First-principles data

Calculations on V₆Mo₃ZnW₂ [Immm] with MACE-MPA-0 (machine-learned potential) yield a mean atomic volume of 14.4 Å³ per atom.
With PBEsol, we obtain for Pb₃CdSnS₅ [R3m] (remark: doubtful: the gap is so narrow that the bands may be inverted) a CBM effective mass of 0.14 m0.
With r2SCAN, we obtain for VCr [Pm-3m] (on the lattice of VMo) a net magnetic moment μ of 0.00 μB per atom.
With PET-OMAD-S+D3(BJ) (machine-learned potential), we obtain for WAlO₄ [C2/m] (+2% biaxial strain in the (001) plane) a mean atomic volume of 10.0 Å³ per atom. Measurements on unstrained WAlO4 (C2/m) find a volume of 9.78 Å³/atom (diffraction).
Calculations on LaYSn₂ [Amm2] with LDA yield a formation enthalpy of -0.82 eV atom⁻¹.
Calculations on Gd₃Pd₅RhIn₃ [Imm2] with r2SCAN yield a net magnetic moment μ of 1.82 μB per atom.
Calculations on Ga3AlP3N [R3m] with r2SCAN yield a formation enthalpy of -0.49 eV atom⁻¹.
With HSE06, we obtain for In3PS3 [Cm] a calculated bandgap of 1.51 eV.